Computed values

Cd2Hg2Se3Te in P3m1, No. 156, Sb incorporated on the Se sublattice (Sb_Se) (next to 1 Cd and 3 Hg), 1/12 substitution by DFT-HSE06 -> calculated gap between filled and empty levels 0.000 eV
SrBi2S6 in P-31m, No. 162 by DFT-HSE06 -> volume 27.9 Å³ per atom
Mg3Si2 in P4/mbm, As substituting for Si, 1 in 16 by AM05 -> density of states within about 0.4 eV of the Fermi level 0.312 states/eV per atom
NbWMo in I4mm, No. 107, (100) surface, 11.1 Å thick film by DFT-r2SCAN -> surface energy 3.64 J/m²
V3W3N4 in P4mm by DFT-HSE06 -> density of states within about 0.2 eV of the Fermi level 0.331 states/eV per atom
SrAgCuGe2 in F222, No. 22 by DFT-PBEsol -> bulk modulus 77 GPa
TiRh5Ga4 in P4/mmm, No. 123, (101) surface, 11.5 Å thick film by HISS -> work function 4.05 eV
InGaN2 in Cm, No. 8, O incorporated on the N sublattice (O_N) (site 8 of 8), 1/16 substitution by DFT-HSE06 -> calculated widest gap near the Fermi level 1.148 eV, calculated gap between filled and empty levels 0.000 eV [measured: In0.5Ga0.5N (alloy, wurtzite, P63mc): band gap = 1.75 eV (film, 295 K, optical absorption)]
Ni3Au2CuSn2 in Pm, No. 6, neutral Au-site vacancy (V_Au) (next to 2 Au, 6 Ni and 4 Sn), simulation box of 32 atoms by optB88-vdW -> density of states within about 0.4 eV of the Fermi level 0.587 states/eV per atom
CdSiPAs in I2_12_12_1, No. 24 by DD-RSH-CAM -> calculated band gap 1.78 eV
Ni3Sn-type La3Al in P63/mmc, (0001) surface, 5.4 Å film by DFT-HSE06 -> work function 3.10 eV
VMnCo4Ga2 in R-3m, No. 166 by DFT-r2SCAN -> density of states within about 0.4 eV of the Fermi level 0.466 states/eV per atom, spin polarisation near the Fermi level 41.90 %, largest spin moment on one atom 3.300 μB
Pt4Ni5, slab cut parallel to the (100) plane, thickness ≈ 8 Å, indexed as {110} in the underlying cubic cell by DFT-HSE06 (remark: doubtful: the cells may be in different spin or electronic states, so their differences needn't come from the stated change) -> density of states within about 0.2 eV of the Fermi level 0.213 states/eV per atom, spin polarisation near the Fermi level 2.56 %, largest spin moment on one atom 1.359 μB
Bi3SbSeTe5 in R3m, S substituting for Se, 1 in 4 by PBEsol+D3(BJ) (remark: doubtful: it includes the strain energy of another functional's geometry) -> substitution energy -0.08 eV
Ba3Ga2Ge2 in Immm, Zn substituting for Ga, 1 in 10 by r2SCAN+rVV10 -> density of states within about 0.4 eV of the Fermi level 0.393 states/eV per atom
Cu4O3 in I41/amd, Cl substituting for O (site 1 of 2), 1 in 12 by DFT-r2SCAN -> substitution energy 2.60 eV
Ga6NP3As2 in Pm, No. 6, Si incorporated on the Ga sublattice (Si_Ga) (site 5 of 6), 1/12 substitution by DFT-HSE06 (remark: doubtful: it includes the strain energy of another functional's geometry) -> substitution energy 0.64 eV
Ir3Sn4, slab cut parallel to the (10-11) plane, ~7 Å thick, outermost Sn replaced by Pb by DFT-HSE06 -> work function 3.97 eV
CaZnP in C2/m, No. 12, (001) surface, 18.8 Å thick film by r2SCAN-L -> calculated band gap 1.05 eV
Ni2SeTe2 in P-1, No. 2, (010) surface, 10.6 Å thick film by HSEsol -> work function 5.20 eV
bcc gold by WC -> density of states within about 0.4 eV of the Fermi level 0.247 states/eV per atom
MoNi4Pd2Zn in P-4m2, No. 115 by DFT-r2SCAN -> volume 12.5 Å³ per atom
V2GaC MAX phase, Fe incorporated on the vanadium sublattice (Fe_V), 1/16 substitution by MACE-MPA-0 (machine-learned potential) -> substitution energy 1.56 eV
RhMnSe4 in P2/m, No. 10, free-standing 2D crystal, 2-layer-thick film by PBEsol+DMFT -> largest lasting moment of a d shell in the paramagnet 3.138 μB, largest instantaneous moment of a d shell 3.375 μB